First-principles data

Ba2EuBiO6 (space group R-3) by r²SCAN+rVV10 (remark: the magnetic order is undecided) => net spin moment 0.60 μB per atom
MgP2N4 (space group Pc) by r²SCAN => volume 10.9 Å³/atom
Cs2Tl(BF4)3 (space group P-4m2) by PBE => E_f -2.90 eV atom⁻¹
LaB7C (space group P-3m1) by r²SCAN => E_f -0.30 eV atom⁻¹
CeRu3Ga2 (space group P6/mmm) by r²SCAN => E_f -0.36 eV atom⁻¹
BaMnO2 (space group I-42d) by r²SCAN+rVV10 => net spin moment 0.00 μB per atom
U2Ni3Be (space group P63/mmc) by r²SCAN => volume 13.9 Å³/atom
K2OsTaO6 (space group P63/mmc) by r²SCAN => site magnetic moment (max.) 1.07 μB, Js 0.00 T, E(lowest non-FM order) − E(FM) -191 meV per magnetic atom
manganese(II,III) oxide (space group Cmcm) by r²SCAN+U => site magnetic moment (max.) 4.22 μB, Js 0.00 T, modulus of the electron spin polarization P(EF) 0.0 %, E(lowest non-FM order) − E(FM) -13 meV per magnetic atom [lab value: Mn3O4 (body-centred tetragonal, I41/amd): saturation magnetisation 0.274 T (0 K); Mn3O4 (hausmannite, I41/amd): ordered moment 3.05 μB (for Mn, 29 K, octahedral B site)]
Cs2MnSnTe4 (space group I-42m) by PBE => net spin moment 0.00 μB per atom
cubic perovskite ThTaN3 by HSE06 => calculated electronic band gap 0.88 eV
CsAgCl2 (space group C2/c) by DD-r²SCANH with spin-orbit coupling => calculated electronic band gap 5.80 eV [lab value: CsAgCl2 (Cmcm): optical gap 4.17 eV (powder, UV-vis spectrum)]
KLiTe (space group F-43m) by r²SCAN => E_f -1.08 eV atom⁻¹
SrLaCoO4 (space group I4mm) by r²SCAN => mass per unit volume 6.54 g/cm^3, energy above the convex hull of competing phases -29 meV/atom, cohesive energy of the solid 5.82 eV atom⁻¹
ErPt3Si (space group P4mm) by PBE => bulk modulus 125 GPa
Ba2TcO4 (space group I4/mmm) by r²SCAN => net spin moment 0.00 μB per atom
RbHf2S4 (space group P21/m), no spin by r²SCAN+rVV10 => mass per unit volume 5.21 g/cm^3, cohesive energy of the solid 5.62 eV atom⁻¹, electronic density of states at the Fermi level N(EF) 0.314 per eV per atom
AgCr2Se3Br (space group Ima2) by r²SCAN fit to orders => spin-wave bandwidth from exchange constants fitted to magnetic orderings 107 meV, Curie-Weiss temperature from energy mapping 408 K, spin stiffness D (fit to magnetic orderings) 136 meV Å²
Li2IrSi3 (space group P63/mmc) by r²SCAN => net spin moment 0.00 μB per atom
Hf8Pd11 (space group C2/m) by r²SCAN => net spin moment 0.00 μB per atom
Th3Ge2 (space group P4/mbm) by r²SCAN => calculated electronic band gap 0.00 eV
B2H6 (space group C2/m) by optB86b-vdW => calculated electronic band gap 4.82 eV
beryllium selenate (space group I-4) by r²SCAN => net spin moment 0.00 μB per atom
Nb2VGa (space group P42/mmc) by PBE => net spin moment 0.26 μB per atom